Computed values

Q: What does DFT (PBEsol) give for CoIr2Ni5Si8 (Pm)?
A: The atomic volume is 12.4 Å³/atom.

Q: What does HSE06 hybrid DFT give for MoSSe (P-6m2)?
A: The computed max. energy gap near E_F is 1.170 eV and the computed ε(lowest unoccupied) − ε(highest occupied) is 1.170 eV.
In experiments on MoSSe (Janus 1H monolayer, P3m1), the optical gap is 1.75 eV (monolayer, 77 K, photoluminescence).

Q: What does HSE06@PBE give for an ultrathin sheet of Au2WS4 (P-42m) (thickness of 3 layers)?
A: The computed band-gap energy is 1.44 eV.

Q: What does DFT (PBEsol) give for a neutral Ni vacancy (next to 4 Co and 8 Ni) in MnCoNi6 (P4/mmm) (32-atom cell)?
A: The electronic density of states near the Fermi level (within about 0.4 eV) is 1.206 states/eV per atom, the spin polarisation of the electronic states near the Fermi level is -43.17 %, the net spin magnetisation per cell is 34.66 Bohr magnetons and the largest on-site spin moment is 3.255 Bohr magnetons.

Task: estimate the PBE0@PBE result for NaSbTe2(11-20) surface (R-3m) (t_film = 4.4 Å).
Answer: computed band-gap energy 2.66 eV
In experiments on bulk NaSbTe2 (alloy, Fm-3m), the band gap is 0.47 eV.

Q: What does DFT-LDA give for WMo3O12 (Cm)?
A: The atomic volume is 11.9 Å³/atom.

Task: estimate the DFT (PBEsol) result for half-Heusler HfNiSi(110) surface (t_film = 6.1 Å).
Answer: E_vac − E_F 4.16 eV

Task: estimate the HSE06 hybrid DFT result for alpha-CsSnI3 (Pm-3m).
Answer: computed band-gap energy 0.87 eV

Q: What does DFT (PBE) give for substitutional C on the B site (C_B) in Fe2AlB2 MAB phase (x_C = 10%)?
A: The unit-cell edge length a is 2.892 Å, the unit-cell parameter b is 11.02 Å, the unit-cell parameter c is 2.864 Å, the average bond length at the dopant site (2 nearest neighbors) is 1.651 Å and the relative change in mean atomic volume is -0.361 %.

Task: estimate the vdW-DF-C09 result for hexagonal close-packed Ir.
Answer: electronic density of states near the Fermi level (within about 0.2 eV) 1.206 states/eV per atom and ⟨v_F⟩ 5.197 10⁵ m/s

Task: estimate the DFT (PBEsol) result for AlRhTa2O8 (Imm2) (remark: doubtful).
Answer: directional harmonic mean hole mass ⟨1/m_h*⟩⁻¹ 1.497 m0

Task: estimate the DFT (PBEsol) result for LaCo2B2(100) surface (I4/mmm) (t_film = 5.3 Å).
Answer: computed band-gap energy 0.00 eV
Experiment gives bulk LaCo2B2 (I4/mmm) a band gap of 0 eV (metallic, no gap).

Task: estimate the DFT (PBEsol) result for Ti3AlCrN5 (Cm).
Answer: formation energy -1.50 eV atom⁻¹

Task: estimate the r2SCAN meta-GGA result for MoSeTe (R3m) (remark: doubtful: it includes the strain energy of another functional's geometry).
Answer: formation energy -0.47 eV atom⁻¹

Q: What does PET-MAD-S 1.6 (machine-learned potential) give for a neutral Si vacancy defect (Vac_Si) (site 1 of 2) in Pd6GeSi2 (P3) (27 atoms per supercell, pure elements as reference)?
A: The defect formation energy is 2.20 eV.

Task: estimate the PBE0@PBE result for an ultrathin sheet of Pb5SnO6 (Pm) (thickness of 2 layers).
Answer: computed band-gap energy 3.15 eV

Task: estimate the DFT (PBE) result for substitutional Ag on the Zn site (Ag_Zn) (site 2 of 2) in Mg2Zn3O5 (R-3m) (sublattice concentration 1/12) (remark: doubtful).
Answer: computed max. energy gap near E_F 0.567 eV
Experimentally, Zn0.6Mg0.4O (alloy, wurtzite, P63mc) has an optical gap of 4.35 eV (film, 298 K, approximate, excitonic absorption edge, barrier layers, optical transmittance).

Task: estimate the DFT-LDA result for Sb4Se3S3 (C2/m) (remark: doubtful: it includes the strain energy of another functional's geometry).
Answer: formation energy -0.29 eV atom⁻¹

Q: What does vdW-DF2 give for Ni3Cl5Br (Cm) (remark: doubtful)?
A: The directional harmonic mean hole mass ⟨1/m_h*⟩⁻¹ is 1.242 m0.

Q: What does DFT (PBE) give for neutral antisite Si on the Sn sublattice (Si_Sn) (next to 2 Si and 2 Sn) in Sn3Si5 (P1) (32-atom supercell)?
A: The electronic density of states near the Fermi level (within about 0.4 eV) is 0.139 states/eV per atom.

Q: What does DFT (PBEsol) give for NbW (Cmmm)?
A: The unit-cell edge length a is 3.195 Å, the unit-cell parameter b is 4.524 Å, the unit-cell parameter c is 4.537 Å, the density is 14.02 g/cm³, the mean nearest-neighbour (NN) spacing is 2.769 Å and the minimum interatomic distance is 2.769 Å.

Task: estimate the DFT-LDA result for a (100) film of MoO2 (about 9 Å thick) (remark: doubtful).
Answer: E_vac − E_F 4.82 eV

Q: What does DFT (PBEsol) give for substitutional Zr on the In site (Zr_In) in Sc3In2N5 (C2/m) (sublattice concentration 1/6)?
A: The unit-cell edge length a is 10.63 Å, the unit-cell parameter b is 3.208 Å, the unit-cell parameter c is 7.842 Å, the average bond length at the dopant site (6 nearest neighbors) is 2.235 Å and the relative change in mean atomic volume is -0.361 %.

Q: What does PW91 give for alpha-Sn(311) surface (Fd-3m) (H-terminated 11.8 Å slab)?
A: The surface energy referenced to the bulk and molecular H2 is 0.463 J/m2.